| formula | space group | system | theory | remark | result | observed |
|---|---|---|---|---|---|---|
| hafnium cadmium carbide (Hf2CdC) | R-3m, rhombohedral | - | r2SCAN+rVV10 | - | atomic volume 17.2 Å³/atom | - |
| niobium sulfide (Nb2S) | P4/nmm, tetragonal | - | r2SCAN+rVV10 | - | atomic volume 17.4 Å³/atom | - |
| calcium lead tungsten oxide (Ca2PbWO6) | C2/m, monoclinic | - | DFT (PBEsol) | - | average ε_∞ 6.097; static refractive index n(0) averaged over directions 2.469 | - |
| magnesium vanadium oxide (MgV2O6) | C2/m, monoclinic | +1.6% biaxial strain in the (001) plane, other dimensions held | PET-MAD-S 1.6+D3(BJ) (machine-learned potential) | - | strain energy per atom 2.557 meV/atom; average in-plane stress (tensile positive) 1.990 GPa | - |
| La2GdPb9 intermetallic | P-3m1, trigonal | - | r2SCAN meta-GGA | - | atomic volume 29.8 Å³/atom | - |
| aluminum nickel silicide (Al2NiSi) | P63/mmc, hexagonal | - | r2SCAN+rVV10 | - | enthalpy of formation -0.10 eV per atom | - |
| HfPt2SSe5 | P3m1, trigonal | on the lattice of TiPt2SSe5 | r2SCAN+rVV10 | - | computed energy band gap 0.23 eV | - |
| tungsten oxide (WO3) | P4/nmm, tetragonal | -2.4% biaxial strain in the (100) plane | PET-OMAD-S (machine-learned potential) | - | atomic volume 13.5 Å³/atom | unstrained WO3 (P4/nmm): volume 13.83 Å³/atom (diffraction) |
| BaY3 intermetallic | P4/mmm, tetragonal | - | r2SCAN meta-GGA | - | density of states N(E) averaged over approximately E_F ± 0.2 eV 1.834 states/eV per atom; mean Fermi speed 2.277 10⁵ m/s; direction-averaged Drude plasma frequency 3.130 eV; in-plane Drude plasma frequency 3.482 eV; c-axis Drude plasma frequency 2.268 eV; direction-averaged ρλ 15.41 10⁻¹⁶ Ω m² | - |
| Ta4CN3 | Pm, monoclinic | - | MACE-MPA-0 (machine-learned potential) | without LO-TO splitting | maximum zone-center phonon frequency (no LO-TO splitting) 626 cm-1 | - |
| LiNbIrTl intermetallic | F-43m, cubic | - | DFT (PBEsol) | - | atomic volume 15.9 Å³/atom | - |
| gold gallium sulfide (AuGaS2) | R-3m, rhombohedral | - | r2SCAN meta-GGA | - | D_calc 6.811 g/cc; average nearest-neighbor distance ⟨d_NN⟩ 2.331 Å; cell parameter a 3.605 Å; c 21.50 Å; mean bond length between the Ga site and its 6 nearest neighbours 2.450 Å | - |
| AgYAl4 intermetallic | Immm, orthorhombic | - | DFT (PBEsol) | - | D_calc 4.458 g/cc; average nearest-neighbor distance ⟨d_NN⟩ 2.761 Å; cell parameter a 4.341 Å; cell parameter along the b axis 6.287 Å; c 8.316 Å; mean bond length between the Ag site and its 14 nearest neighbours 3.060 Å | - |
| cesium strontium arsenide (CsSrAs) | P4/nmm, tetragonal | - | DFT (PBEsol) | - | conduction-band effective mass 0.22 m0 | - |
| Al5NAs4 | R3m, rhombohedral | - | DFT (PBEsol) | - | lowest optical-branch frequency at the BZ center (negative for an imaginary mode) 47.68 cm-1 | - |
| Mo4SiCN2 | Pmm2, orthorhombic | - | rMS-RPBEl | - | enthalpy of formation 0.02 eV per atom | - |